At the GFN1-xTB (tight binding) level, zincblende BP (F-43m) ((001)-plane biaxial strain: +1.5%) shows a V/N of 12.2 Å³ per atom. In experiments on unstrained BP (F-43m), the volume is 11.68 Å³/atom (diffraction).

According to PBEsol, CHf2N2Zr (P3m1) has a V/N of 11.9 Å³ per atom.

According to PBEsol, cubic BaCl2 has a V/N of 31.7 Å³ per atom. When BaCl2 (Fm-3m) is measured, the volume is 32.95 Å³/atom (diffraction).

At the PBEsol level, wurtzite SZn ((0001)-plane biaxial strain: -1%) shows a V/N of 18.9 Å³ per atom. In the lab, unstrained SZn (P63mc) shows a volume of 19.81 Å³/atom (diffraction).

According to BLYP, NbC (P63/mmc) has a V/N of 11.7 Å³ per atom. As measured, NbC (Fm-3m) has a volume of 11.16 Å³/atom (diffraction).

According to GFN1-xTB (tight binding), c-AsB ((001)-plane biaxial strain: +1.5%) has a V/N of 13.3 Å³ per atom. Experiment gives unstrained AsB (F-43m) a volume of 13.63 Å³/atom (diffraction).

According to r2SCAN, AgBiBr6Cs2 (Fm-3m) (pressurized to 6 GPa) has a V/N of 31.2 Å³ per atom.

According to PBE, Cu (pressurized to 16 GPa) has a V/N of 10.9 Å³ per atom. In the lab, Cu (Fm-3m) at ambient pressure shows a volume of 11.81 Å³/atom (diffraction).

At the PBE level, antifluorite Li2Se ([111] axis strained uniaxially by -2%) shows a V/N of 18.0 Å³ per atom. Experiment gives unstrained Li2Se (Fm-3m) a volume of 18.05 Å³/atom (diffraction).

According to PET-OMAD-S (machine-learned potential), ZrNi2Si2 (I4/mmm) has a V/N of 13.4 Å³ per atom. In experiments on ZrNi2Si2 (I4/mmm), the volume is 13.61 Å³/atom (diffraction).

According to PBEsol, LaO3Sc (P-6m2) has a V/N of 18.3 Å³ per atom. Experimentally, LaO3Sc (Pnma) has a volume of 13.31 Å³/atom (diffraction).

According to PET-OMAD-S (machine-learned potential), AlAu2Hf (Fm-3m) has a V/N of 17.5 Å³ per atom.

At the LDA level, B2 MgAg (Pm-3m) (at 10 GPa) shows a V/N of 15.4 Å³ per atom. In the lab, MgAg (Pm-3m) at ambient pressure shows a volume of 18.16 Å³/atom (diffraction).

According to PET-MAD-S 1.6 (machine-learned potential), AlB2-type B2Zr ([11-20] axis strained uniaxially by +0.8%) has a V/N of 10.3 Å³ per atom. When unstrained B2Zr (P6/mmm) is measured, the volume is 10.18 Å³/atom (diffraction).

At the r2SCAN level, beta-Li3Sb ([111] axis strained uniaxially by -0.75%) shows a V/N of 17.3 Å³ per atom. Measurements on unstrained Li3Sb (Fm-3m) find a volume of 17.75 Å³/atom (diffraction).

At the PET-OMAD-S (machine-learned potential) level, O3SeSr4 (Pm-3m) shows a V/N of 20.8 Å³ per atom.